Cs2La2SSe3 [P3m1], +1.5% biaxial strain in the (0001) plane, other dimensions held / r2SCAN / computed band gap: 2.67 eV
CoInSn4 [P4/mmm] / HSEsol / computed band gap: 0.00 eV
A15 V3Au / LDA / computed band gap: 0.00 eV; vs experiment: band gap 0 eV (A15, a metal, no gap)
Te3SeO8 [C2], 2 GPa / r2SCAN+D3(BJ)-ATM / computed band gap: 3.44 eV
Ga3AlAs4 [P3m1] / HSE06 / computed band gap: 1.49 eV; vs experiment: Ga0.75Al0.25As (alloy, F-43m): band gap 1.81 eV (film, 300 K, direct, reflectivity)
HgPtCl6 [C2/m], uniaxial strain ∥ [001]: +3%, transverse dimensions constant / HSE06+D3 / computed band gap: 2.56 eV
Sr4Au6GaSi [Fmm2] / HSE06 / computed band gap: 0.00 eV
Ga3P2Sb [P-4m2], at the lattice parameters of Al3P2Sb / r2SCANh / computed band gap: 1.23 eV; vs experiment: Ga3P2Sb (alloy, F-43m): band gap 1.7 eV (film, spectroscopic ellipsometry)
Y2H2Te3Se [Pm] / DD-PBE0 / computed band gap: 1.58 eV
YPSe4 [P-1], 1.5 GPa / HSEsol / computed band gap: 1.88 eV
Hg3SnSeTe3 [P4/mmm], at the lattice parameters of Pb3SnSeTe3 / HSE06 / computed band gap: 0.00 eV
SnPt2S2Te4 [C2/m] / HISS+SOC / computed band gap: 0.00 eV
La2YMg [Pmmm] / HSE06 / computed band gap: 0.00 eV
ZnCdSn2P3As [P1], under biaxial strain of +2% in the (001) plane, other dimensions fixed / PBEsol (remark: doubtful: the gap is so narrow that the bands may be crossed or inverted) / computed band gap: 0.14 eV
Ge3S3SeTe2 [P31m] / r2SCAN+D3(BJ) / computed band gap: 0.00 eV
W5Nb4 [C2/m] / HSE06 / computed band gap: 0.00 eV
CdO [Fm-3m] / HSE06+D3(BJ) / computed band gap: 0.98 eV; vs experiment: optical gap 2.29 eV (polycrystal, direct, Burstein-shifted, electron concentration 0.9 to 1.6e20 cm-3, photocurrent quantum yield spectra)
MoN2 [P6_3/mmc], 5 GPa / r2SCAN / computed band gap: 1.23 eV
C2ClNO [P-1], 1.5 GPa / HSE06+D3(BJ) / computed band gap: 4.82 eV
Ge2TiCl8 [C2/m] / HSE06 / computed band gap: 2.34 eV
NbRuNiAl [I-4m2], at 8 GPa / HSE03+SOC / computed band gap: 0.00 eV
beta-Ga2O3 [C2/m], at 15 GPa / RS-DDH / computed band gap: 5.47 eV; vs experiment: Ga2O3 (beta (monoclinic), C2/m) at ambient pressure: band gap 4.7 eV (XPS O 1s energy loss)
Ba3SrCo2Pd2N2 [Fmmm] / PBEsol / computed band gap: 0.00 eV
KHg2AlS4 [I222], 1.5 GPa / r2SCAN+rVV10+SOC / computed band gap: 1.58 eV